According to the learned potential PET-MAD, at its own relaxed structure and not DFT's, Al2Ba2Te5 (space group No. 61) has a mean atomic volume of the MLFF-optimized structure of 36.05 Å^3/atom, a formation energy ΔE_f with structures relaxed and evaluated by a machine-learned interatomic potential of -1.330 eV atom⁻¹ and a formation energy with respect to competing phases, with relaxations and energies from the same ML interatomic potential of 12 meV per atom.
According to the learned potential PET-MAD, at its own relaxed structure and not DFT's, K3BN2 (space group No. 139) has a mean atomic volume of the MLFF-optimized structure of 19.72 Å^3/atom, a formation energy ΔE_f with structures relaxed and evaluated by a machine-learned interatomic potential of -0.537 eV atom⁻¹ and a formation energy with respect to competing phases, with relaxations and energies from the same ML interatomic potential of 46 meV per atom.
At the the learned potential PET-MAD, at its own relaxed structure and not DFT's level, BiAu3CaF2 (space group No. 11) shows a mean atomic volume of the MLFF-optimized structure of 18.75 Å^3/atom, a formation energy ΔE_f with structures relaxed and evaluated by a machine-learned interatomic potential of -1.769 eV atom⁻¹ and a formation energy with respect to competing phases, with relaxations and energies from the same ML interatomic potential of 57 meV per atom.
At the the learned potential PET-MAD, at its own relaxed structure and not DFT's level, ZrAg2S3 (space group No. 36) shows a mean atomic volume of the MLFF-optimized structure of 21.54 Å^3/atom, a formation energy ΔE_f with structures relaxed and evaluated by a machine-learned interatomic potential of -0.950 eV atom⁻¹ and a formation energy with respect to competing phases, with relaxations and energies from the same ML interatomic potential of 7 meV per atom.
According to the learned potential PET-OMATPES, at its own relaxed structure and not DFT's, CrP2 (space group Pnnm) has a mean atomic volume of the MLFF-optimized structure of 14.90 Å^3/atom, a formation energy ΔE_f with structures relaxed and evaluated by a machine-learned interatomic potential of -0.421 eV atom⁻¹ and a formation energy with respect to competing phases, with relaxations and energies from the same ML interatomic potential of 44 meV per atom.
According to the learned potential PET-MAD, at its own relaxed structure and not DFT's, ZrF4 (space group No. 65) has a mean atomic volume of the MLFF-optimized structure of 12.02 Å^3/atom, a formation energy ΔE_f with structures relaxed and evaluated by a machine-learned interatomic potential of -3.900 eV atom⁻¹ and a formation energy with respect to competing phases, with relaxations and energies from the same ML interatomic potential of 154 meV per atom. Measurements on ZrF4 (C2/c) find a formation enthalpy of -1912.5 kJ/mol (298 K). Measurements on ZrF4 (P42/m) find a volume of 12.04 Å³/atom (293 K, diffraction).
At the the learned potential PET-OMATPES, at its own relaxed structure and not DFT's level, Co4Mo4V2Si3 (space group No. 12) shows a mean atomic volume of the MLFF-optimized structure of 12.31 Å^3/atom, a formation energy ΔE_f with structures relaxed and evaluated by a machine-learned interatomic potential of -0.366 eV atom⁻¹ and a formation energy with respect to competing phases, with relaxations and energies from the same ML interatomic potential of 30 meV per atom.
According to the learned potential PET-OMATPES, at its own relaxed structure and not DFT's, MnGa2 (space group P4/mmm) has a mean atomic volume of the MLFF-optimized structure of 16.48 Å^3/atom, a formation energy ΔE_f with structures relaxed and evaluated by a machine-learned interatomic potential of -0.213 eV atom⁻¹ and a formation energy with respect to competing phases, with relaxations and energies from the same ML interatomic potential of -1 meV per atom.
At the the learned potential PET-MAD, at its own relaxed structure and not DFT's level, Ga22Si2O13 (space group No. 12) shows a mean atomic volume of the MLFF-optimized structure of 14.96 Å^3/atom, a formation energy ΔE_f with structures relaxed and evaluated by a machine-learned interatomic potential of -1.198 eV atom⁻¹ and a formation energy with respect to competing phases, with relaxations and energies from the same ML interatomic potential of 141 meV per atom.
At the the learned potential PET-MAD, at its own relaxed structure and not DFT's level, Ga (space group No. 71) shows a mean atomic volume of the MLFF-optimized structure of 19.97 Å^3/atom, a formation energy ΔE_f with structures relaxed and evaluated by a machine-learned interatomic potential of 0.017 eV atom⁻¹ and a formation energy with respect to competing phases, with relaxations and energies from the same ML interatomic potential of 17 meV per atom. Experiment gives Ga (Cmcm) a volume of 18.68 Å³/atom (257 K, diffraction).
According to the learned potential PET-MAD, at its own relaxed structure and not DFT's, Cu2SrF6 (space group No. 11) has a mean atomic volume of the MLFF-optimized structure of 13.86 Å^3/atom, a formation energy ΔE_f with structures relaxed and evaluated by a machine-learned interatomic potential of -2.517 eV atom⁻¹ and a formation energy with respect to competing phases, with relaxations and energies from the same ML interatomic potential of 39 meV per atom.
According to the learned potential PET-OMATPES, at its own relaxed structure and not DFT's, NiInGe (space group Pnma) has a mean atomic volume of the MLFF-optimized structure of 16.69 Å^3/atom, a formation energy ΔE_f with structures relaxed and evaluated by a machine-learned interatomic potential of -0.130 eV atom⁻¹ and a formation energy with respect to competing phases, with relaxations and energies from the same ML interatomic potential of 44 meV per atom.
According to the learned potential PET-MAD, at its own relaxed structure and not DFT's, Zr7As8 (space group No. 123) has a mean atomic volume of the MLFF-optimized structure of 21.30 Å^3/atom, a formation energy ΔE_f with structures relaxed and evaluated by a machine-learned interatomic potential of -1.192 eV atom⁻¹ and a formation energy with respect to competing phases, with relaxations and energies from the same ML interatomic potential of 65 meV per atom.
According to the learned potential PET-MAD, at its own relaxed structure and not DFT's, PtP2 (space group No. 58) has a mean atomic volume of the MLFF-optimized structure of 16.07 Å^3/atom, a formation energy ΔE_f with structures relaxed and evaluated by a machine-learned interatomic potential of -0.754 eV atom⁻¹ and a formation energy with respect to competing phases, with relaxations and energies from the same ML interatomic potential of 38 meV per atom. Measurements on PtP2 (Pa-3) find a volume of 15.40 Å³/atom (diffraction).
According to the learned potential PET-MAD, at its own relaxed structure and not DFT's, Ta2Mg3N4 (space group No. 63) has a mean atomic volume of the MLFF-optimized structure of 11.10 Å^3/atom, a formation energy ΔE_f with structures relaxed and evaluated by a machine-learned interatomic potential of -0.875 eV atom⁻¹ and a formation energy with respect to competing phases, with relaxations and energies from the same ML interatomic potential of 344 meV per atom.
According to the learned potential PET-MAD, at its own relaxed structure and not DFT's, Zr3C (space group No. 62) has a mean atomic volume of the MLFF-optimized structure of 17.97 Å^3/atom, a formation energy ΔE_f with structures relaxed and evaluated by a machine-learned interatomic potential of -0.275 eV atom⁻¹ and a formation energy with respect to competing phases, with relaxations and energies from the same ML interatomic potential of 275 meV per atom.
According to the learned potential PET-MAD, at its own relaxed structure and not DFT's, TaGe2 (space group No. 140) has a mean atomic volume of the MLFF-optimized structure of 17.97 Å^3/atom, a formation energy ΔE_f with structures relaxed and evaluated by a machine-learned interatomic potential of 0.028 eV atom⁻¹ and a formation energy with respect to competing phases, with relaxations and energies from the same ML interatomic potential of 249 meV per atom. In experiments on TaGe2 (P6222), the volume is 15.79 Å³/atom (diffraction).
At the the learned potential PET-MAD, at its own relaxed structure and not DFT's level, Zn3Ge3N2 (space group No. 1) shows a mean atomic volume of the MLFF-optimized structure of 15.35 Å^3/atom, a formation energy ΔE_f with structures relaxed and evaluated by a machine-learned interatomic potential of -0.046 eV atom⁻¹ and a formation energy with respect to competing phases, with relaxations and energies from the same ML interatomic potential of 127 meV per atom.
According to the learned potential PET-OMATPES, at its own relaxed structure and not DFT's, V11Pt4Al4 (space group R-3m) has a mean atomic volume of the MLFF-optimized structure of 14.16 Å^3/atom, a formation energy ΔE_f with structures relaxed and evaluated by a machine-learned interatomic potential of -0.502 eV atom⁻¹ and a formation energy with respect to competing phases, with relaxations and energies from the same ML interatomic potential of 69 meV per atom.
According to the learned potential PET-MAD, at its own relaxed structure and not DFT's, GaGeN2 (space group No. 156) has a mean atomic volume of the MLFF-optimized structure of 13.45 Å^3/atom, a formation energy ΔE_f with structures relaxed and evaluated by a machine-learned interatomic potential of -0.266 eV atom⁻¹ and a formation energy with respect to competing phases, with relaxations and energies from the same ML interatomic potential of 125 meV per atom.
According to the learned potential PET-OMATPES, at its own relaxed structure and not DFT's, Co6Mo8V6Si7 (space group No. 2) has a mean atomic volume of the MLFF-optimized structure of 12.59 Å^3/atom, a formation energy ΔE_f with structures relaxed and evaluated by a machine-learned interatomic potential of -0.389 eV atom⁻¹ and a formation energy with respect to competing phases, with relaxations and energies from the same ML interatomic potential of 67 meV per atom.
At the the learned potential PET-OMATPES, at its own relaxed structure and not DFT's level, Th5NiBN3 (space group No. 38) shows a mean atomic volume of the MLFF-optimized structure of 18.44 Å^3/atom, a formation energy ΔE_f with structures relaxed and evaluated by a machine-learned interatomic potential of -1.117 eV atom⁻¹ and a formation energy with respect to competing phases, with relaxations and energies from the same ML interatomic potential of 93 meV per atom.
According to the learned potential PET-MAD, at its own relaxed structure and not DFT's, In3YO6 (space group No. 206) has a mean atomic volume of the MLFF-optimized structure of 13.58 Å^3/atom, a formation energy ΔE_f with structures relaxed and evaluated by a machine-learned interatomic potential of -2.325 eV atom⁻¹ and a formation energy with respect to competing phases, with relaxations and energies from the same ML interatomic potential of 39 meV per atom.
According to the learned potential PET-OMATPES, at its own relaxed structure and not DFT's, SnAgCoGe2 (space group No. 4) has a mean atomic volume of the MLFF-optimized structure of 20.15 Å^3/atom, a formation energy ΔE_f with structures relaxed and evaluated by a machine-learned interatomic potential of 0.042 eV atom⁻¹ and a formation energy with respect to competing phases, with relaxations and energies from the same ML interatomic potential of 84 meV per atom.